Sc3Fe7B2 (space group R-3m) / r2SCAN, for the best-conducting or the mean polarisation / energy of the first plasmon for the polarisation of highest conductivity or averaged over polarisations: 9.56 eV
BaZnTe2O7 (space group Ama2) / r2SCAN / net magnetization: 0.00 Bohr magnetons per atom
germanium monosulfide (space group Cmcm) / G₀W₀@r2SCAN / onset of fast impact ionization (II) by conduction electrons in one-shot GW: 4.46 eV / calculated E_g (G0W0, as used in the ionization rates): 0.85 eV / G0W0 onset of fast hole-initiated impact ionisation: 4.3 eV / hot-electron lifetime 15 eV above the conduction band edge (G0W0): 0.46 fs [expt.: GeS (phase not stated): band gap = 1.65 eV (direct)]
Al2SeO6 (space group Pnnm), (101) face / r2SCAN / ionization energy: 7.93 eV
ordered Mg0.4Zn0.6Se (space group C2) / HSE06 / calculated bandgap energy: 2.83 eV
CrAl3 (space group I4/mmm) / r2SCAN / theoretical density: 3.75 g cm⁻³ / decomposition energy (negative if stable): -68 meV atom⁻¹ / crystal binding energy relative to isolated atoms: 3.77 eV atom⁻¹ / DOS at the Fermi level: 0.27 per eV per atom
Ag2MgSiTe4 (space group I-42m), (101) face / r2SCAN+rVV10 / surface energy per unit area: 0.41 J m-2
Cd3MnTe4 (space group Pmm2) / r2SCAN+rVV10 / volume per atom: 33.6 Å³/atom
octalithium silicate (space group P63cm) / HSE06 / static ε_r: 6.9
LiSi2P3 (space group Cmc21) / r2SCAN+rVV10 / formation energy per atom: -0.37 eV atom⁻¹
tantalum hemicarbide (space group P-31m) / r2SCAN / theoretical density: 15.01 g cm⁻³ / decomposition energy (negative if stable): 61 meV atom⁻¹ / crystal binding energy relative to isolated atoms: 8.48 eV atom⁻¹ / DOS at the Fermi level: 0.32 per eV per atom [expt.: Ta2C (hexagonal): density = 15 g/cm³ (theoretical), cohesive energy = 8.58 eV per atom (atomization energy from thermochemical data at 298 K)]
high-temperature monoclinic bismuth(III) phosphate / r2SCAN+rVV10 / volume per atom: 13.3 Å³/atom [expt.: volume = 13.44 Å³/atom (diffraction)]